Simulation summary

1. chalcopyrite LiInTe₂: HSE06, corrected for spin-orbit coupling calculated band gap 2.00 eV [measured: band gap = 1.5 eV (tetragonal, direct)]
2. face-centered cubic Pt: r2SCAN+rVV10 volume 15.1 Å³/atom [measured: volume = 15.08 Å³/atom (diffraction)]
3. PbCl2-type ThS₂ (Pnma): B3LYP lattice constant a 7.365 Å, lattice constant b 4.385 Å, lattice constant c 8.753 Å [measured: a = 7.263, b = 4.267, c = 8.617 Å (diffraction, on the paper's own axes)]
4. chalcopyrite CuGaTe₂ (I4̄2d): vdW-DF3-opt2 isotropic shear modulus 24.2 GPa, isotropic Young's modulus 62.6 GPa, isotropic Poisson's ratio 0.296, elastic constant C11 71.7 GPa, elastic constant C12 41.1 GPa, elastic constant C13 40.6 GPa [measured: Young's modulus = 60.4 GPa (chalcopyrite, ultrasound)]
5. cubic SiP₂O₇ (Pa3̄): PBE+D3 calculated band gap 5.64 eV
6. spinel MnFe₂O₄, structure from r2SCAN with a Hubbard U correction: PBE0 calculated least direct gap 2.36 eV
7. B2 RhGa: DFT-r2SCAN volume 13.6 Å³/atom [measured: volume = 13.55 Å³/atom (diffraction)]
8. alpha-SnSe (Pnma): PBE0 calculated band gap 1.76 eV [measured: band gap = 0.86 eV (Pnma, 300 K, indirect)]